Calculated properties

* YAg [Pm-3m]: GGA-PBE volume 24 A^3/atom; vs expt.: volume 23.70 Å³/atom (diffraction)